## tetragonal Ba₃TiO₅ [I4/mcm], +0.5% biaxial strain in the (110) plane
DFT (PBE) results
cell length a: 7.426 Å
cell length c: 12.04 Å
mass per unit volume: 5.400 g cm⁻³
average distance from each atom to its closest neighbor: 2.247 Å
min. O–1NN distance: 1.827 Å
maximum distance from O to its first-shell neighbors: 3.010 Å

## monoclinic niobium diantimonide (NbSb₂) [C2/m]
r2SCAN meta-GGA results
cell length a: 10.29 Å
b-axis length: 3.674 Å
cell length c: 8.397 Å
mass per unit volume: 8.138 g cm⁻³
average distance from each atom to its closest neighbor: 2.864 Å
β angle of the conventional unit cell: 120.1 °
measured: a = 10.237, b = 3.631, c = 8.331 Å (polycrystal, 295 K, X-ray diffraction, on the paper's own axes), density 8.22 g/cm³ (monoclinic)

## rhombohedral FePtPdNi [R3m], -2% biaxial strain in the (10-10) plane
DFT (PBEsol) results
cell length a: 2.693 Å
cell length c: 24.96 Å
mass per unit volume: 13.49 g cm⁻³
average distance from each atom to its closest neighbor: 2.488 Å
min. Pt–1NN distance: 2.601 Å
maximum distance from Pt to its first-shell neighbors: 2.795 Å

## monoclinic TiMoN₂ [C2/m], +1.6% biaxial strain in the (100) plane
DFT (PBEsol) results
cell length a: 9.701 Å
b-axis length: 5.748 Å
cell length c: 5.626 Å
mass per unit volume: 7.277 g cm⁻³
average distance from each atom to its closest neighbor: 2.145 Å
min. N–1NN distance: 2.128 Å

## monoclinic LiSbS₂ [C2/c]
DFT (PBEsol) results
cell length a: 7.597 Å
b-axis length: 7.607 Å
cell length c: 6.652 Å
mass per unit volume: 4.056 g cm⁻³
β angle of the conventional unit cell: 124.8 °
measured: a = 8.021, b = 7.924, c = 6.699 Å (293 K, powder X-ray diffraction, on the paper's own axes)

## tetragonal Sr₂TiSnO₆ [I4/m], at 4 GPa
DFT (PBE) results
cell length a: 5.604 Å
cell length c: 8.063 Å
mass per unit volume: 5.743 g cm⁻³
average distance from each atom to its closest neighbor: 2.099 Å
min. Ti–1NN distance: 1.961 Å
maximum distance from Ti to its first-shell neighbors: 1.966 Å

## orthorhombic W₂CoNi [Pmmm], +0.75% biaxial strain in the (001) plane
DFT (PBE) results
cell length a: 2.690 Å
b-axis length: 3.761 Å
cell length c: 5.305 Å
mass per unit volume: 15.02 g cm⁻³
average distance from each atom to its closest neighbor: 2.640 Å
min. Co–1NN distance: 2.652 Å

## cubic Fe₂Pd₅Cu₃B₂ [F4̄3m]
DFT (PBE) results
cell length a: 10.64 Å

## Cu3Au-type TaIr₃
r2SCAN meta-GGA results
cell length a: 3.905 Å
mass per unit volume: 21.13 g cm⁻³
average distance from each atom to its closest neighbor: 2.761 Å
measured: a = 3.889 Å (diffraction), density 20.6 g/cm³ (approximate)

## tetragonal molybdenum iron boride (Mo₂FeB₂) [P4/mbm]
DFT (PBEsol) results
cell length a: 5.705 Å
cell length c: 3.139 Å
mass per unit volume: 8.756 g cm⁻³
average distance from each atom to its closest neighbor: 2.115 Å
min. Mo–1NN distance: 2.301 Å
maximum distance from Mo to its first-shell neighbors: 2.315 Å
measured: a = 5.782, c = 3.148 Å (powder), density 8.441 g/cm³

## tetragonal Co₃Pt₂Pd [P4/mmm]
DFT (PBEsol) results
cell length a: 2.650 Å
cell length c: 10.97 Å
mass per unit volume: 14.52 g cm⁻³
average distance from each atom to its closest neighbor: 2.616 Å
min. Co–1NN distance: 2.613 Å
maximum distance from Co to its first-shell neighbors: 2.650 Å

## rhombohedral tin triphosphide (SnP₃) [R3̄m], at 4 GPa
DFT (PBE) results
cell length a: 7.373 Å
cell length c: 10.11 Å
mass per unit volume: 4.429 g cm⁻³
average distance from each atom to its closest neighbor: 2.339 Å
min. P–1NN distance: 2.236 Å
maximum distance from P to its first-shell neighbors: 2.236 Å
measured: SnP3 (R-3m) at ambient pressure: a = 7.378, c = 10.512 Å (diffraction), density 4.1 g/cm³ (273 K)